Computed values

rhombohedral MoS₂ (at p = 4 GPa) was studied in PBE+D3(BJ), where its theoretical VBM–CBM gap equals 0.5 eV.
alpha-quartz SiO2 (P3121) was studied in HSE, where its theoretical VBM–CBM gap equals 7.7 eV. As measured, it has a band gap of 9.0 eV (quartz, approximate).
Within GGA-PBE, CuAlCl4 (Cmmm) (at 6 GPa) is found to have a theoretical VBM–CBM gap of 1.6 eV. Experimentally, CuAlCl4 (P-42c) at ambient pressure has an optical gap of 4.3 eV (powder, diffuse reflectance edge).
Within LAK, As1 S4 Ta1 (Cmmm, No. 65) is found to have a theoretical VBM–CBM gap of 0.0 eV.
Hf1 O8 Sn3 (Pmmm, No. 47) was studied in GGA-PBE, where its theoretical VBM–CBM gap equals 1.0 eV.
Cd1 Hg3 S1 Te3 (Pmm2, No. 25) (ε_[100] = +0.75%, uniaxial) was studied in GGA-PBE, where its theoretical VBM–CBM gap equals 0.0 eV.
Cd2 S3 Se1 Sn2 (Cm, No. 8) (at p = 4 GPa) was studied in mBJ (remark: doubtful: the k-points may have missed a band edge, or a crossing of bands), where its theoretical VBM–CBM gap equals 0.6 eV.
Within GW (G₀W₀@PBE), wurtzite MgO (P63mc) is found to have a theoretical VBM–CBM gap of 5.6 eV. In the lab, MgO (Fm-3m) shows a band gap of 7.83 eV.
Within GW (G₀W₀@PBEsol), zinc-blende CdS (F-43m) (+4.5% shear strain between [001] and [110]) is found to have a theoretical VBM–CBM gap of 1.8 eV. Measurements on unstrained CdS (sphalerite, F-43m) find a band gap of 2.4 eV.
Within PBE+D3(BJ), Bi2Te3 (Pnma) is found to have a theoretical VBM–CBM gap of 0.3 eV. Experimentally, Bi2Te3 (R-3m) has a band gap of 0.15 eV (0 K).
Al1 Au1 Mn2 (P4/mmm, No. 123) (keeping the Mn₂AuZn lattice) was studied in LDA, where its theoretical VBM–CBM gap equals 0.0 eV.
Within HSE, a sheet of ZnS is found to have a theoretical VBM–CBM gap of 3.8 eV.
Within HSE06@PBE, a sheet of WMoS4 (-1.5% biaxial strain in its plane) is found to have a theoretical VBM–CBM gap of 2.4 eV.
C3 Mo1 N3 Ta5 (P3m1, No. 156) was studied in LDA, where its theoretical VBM–CBM gap equals 0.0 eV.
Within r²SCAN+rVV10, Al4 Co2 Ti1 (Cm, No. 8) is found to have a theoretical VBM–CBM gap of 0.0 eV.
Within r²SCAN, ε-Hf₃N₂ is found to have a theoretical VBM–CBM gap of 0.0 eV.
Fe1 O1 (Fm-3m, No. 225) was studied in LAK, where its theoretical VBM–CBM gap equals 0.0 eV.
As1 O6 Pb1 Sb1 (P312, No. 149) was studied in HSE06@PBE, where its theoretical VBM–CBM gap equals 3.1 eV.
Cu7 In4 Pd1 (P-3m1, No. 164) (ε_[11-20] = -1%, uniaxial) was studied in WC, where its theoretical VBM–CBM gap equals 0.0 eV.
Within GGA-PBEsol, Ba1 Hf2 O6 Pb1 (P4/mmm, No. 123) ((001) in-plane biaxial strain of -2.4%) is found to have a theoretical VBM–CBM gap of 3.4 eV.
Al1 As4 Ga3 (Amm2, No. 38) (under +6.75% shear between [100] and [010]) was studied in HSE, where its theoretical VBM–CBM gap equals 1.1 eV. Measurements on Ga0.75Al0.25As (alloy, F-43m) find a band gap of 1.81 eV (film, 300 K, direct, reflectivity).
Ge1 Hf1 O8 Si2 (C222, No. 21) was studied in r²SCAN, where its theoretical VBM–CBM gap equals 4.3 eV.
Within LDA, TaHfSe4 (P-6m2) is found to have a theoretical VBM–CBM gap of 0.0 eV.
Al1 B1 P2 (P-6m2, No. 187) was studied in r²SCAN, where its theoretical VBM–CBM gap equals 0.2 eV.